Simulation summary

NiGd (space group #63)
functional: r2SCAN meta-GGA
total magnetic moment per atom: 3.72 Bohr magnetons per atom
measured: saturation moment per atom 3.6 μB (orthorhombic CrB type, earlier magnetization measurement)

GaCuTeS (space group #9)
functional: HSEsol
total magnetic moment per atom: 0.00 Bohr magnetons per atom